Simulation summary

Q: What does vdW-DF-C09 give for Ni2GeSi in Pmn2_1, #31 (under biaxial strain of -2% in the (010) plane)?
A: The calculated band gap is 0.00 eV.

In experiments on FeB (Pnma), the band gap is 0 eV (a metal, no gap).
Task: estimate the vdW-DF-cx result for β-iron monoboride.
Answer: calculated band gap 0.00 eV

Q: What does optB88-vdW give for L12 TaCo3 in Pm-3m, #221?
A: The calculated band gap is 0.00 eV.

Task: estimate the PBEsol0 result for Ga4TeSeS2 in P3m1, #156 (biaxially strained by -3.6% in the (0001) plane, cell otherwise fixed).
Answer: calculated band gap 1.24 eV

Q: What does HSE06@PBE give for MgZnSe2 in P3m1, #156?
A: The calculated band gap is 2.64 eV.

Q: What does hybrid DFT (HSE06) give for Sc2MoN2O2 in P-6m2, #187?
A: The calculated band gap is 0.00 eV.

Task: estimate the PBEsol+D3(BJ) result for copper indium selenophosphate in P-31c, #163 (remark: doubtful: the gap is so narrow that the bands may be crossed or inverted).
Answer: calculated band gap 0.10 eV

In the lab, CsF (Fm-3m) shows a band gap of 9.9 eV.
Q: What does B3PW91 give for CsF in F-43m?
A: The calculated band gap is 7.05 eV.

Experimentally, unstrained LaF3 (P-3c1) has a band gap of 9.7 eV.
Task: estimate the DFT (PBEsol) result for lanthanum trifluoride in Pnma, #62 (+1% strain along the [100] axis, no transverse cell relaxation).
Answer: calculated band gap 6.13 eV

Q: What does WC give for a 2D sheet of gallium(II) telluride?
A: The calculated band gap is 1.37 eV.

In experiments on CuBr (F-43m), the band gap is 3.07 eV.
Task: estimate the PBE+D3 result for gamma-CuBr in F-43m.
Answer: calculated band gap 0.50 eV

Task: estimate the HSE06@PBE result for BeZnSeTe in Pmm2, #25 (biaxially strained by +3.6% in the (100) plane, cell otherwise fixed).
Answer: calculated band gap 1.88 eV